DFT results

## BiTiSiO5 (space group P-1)
r²SCAN+U+rVV10 results
crystallographic density Dx: 5.49 g/cm³
energy relative to the most stable decomposition products: 74 meV atom⁻¹

## tetragonal Be₄SiC₃(101) (space group I-4m2, #119)
DFT (r2SCAN) results
remark: may be polar
surface energy: 2.49 J/m²

## orthorhombic MnRu₂Se₅ (space group Cmc2₁, #36)
r²SCAN+rVV10 results
crystallographic density Dx: 7.23 g/cm³
energy relative to the most stable decomposition products: 56 meV atom⁻¹
atomisation energy per atom: 4.38 eV/atom

## Cd3IrO6 (space group R-3)
DFT (r2SCAN) results
modulus of elasticity in shear: 32 GPa
Young's modulus: 89 GPa

## La5Cu4GaAl15 (space group I4)
DFT (r2SCAN) results
modulus of elasticity in shear: 56 GPa
Young's modulus: 137 GPa

## cubic Ta₆ReAu(210) (space group Pm-3, #200)
DFT (r2SCAN) results
surface energy: 2.93 J/m²

## Mn2IrAl (space group Cmcm)
DFT (r2SCAN) results
largest local moment: 3.59 Bohr magnetons
saturation magnetization: 0.00 T
absolute value of the spin polarization at EF: 0.00 %
magnetic energy difference ΔE = E_other − EFM (lowest-energy other order): -167 meV per magnetic atom

## monoclinic La₂ScAlO₆ (space group P2₁/c, #14)
DFT (r2SCAN) results
enthalpy of formation: -3.71 eV/atom

## rhombohedral BaTa₅Ni₃ (space group R-3m, #166)
DFT (r2SCAN) results
mean atomic volume: 17.9 Å³ per atom

## monoclinic Ba₅C₂F₂ (space group P2₁/m, #11)
DFT (r2SCAN) results
crystallographic density Dx: 4.02 g/cm³
atomisation energy per atom: 4.43 eV/atom
density of states at the Fermi level: 0.29 per eV per atom

## cubic ZnO (space group Pa-3, #205)
DFT (r2SCAN) results
mean atomic volume: 10.8 Å³ per atom
measured: ZnO (P63mc): volume 11.80 Å³/atom (diffraction)

## TaMnSi2 (space group Cmcm)
DFT (r2SCAN) results
mean atomic volume: 14.3 Å³ per atom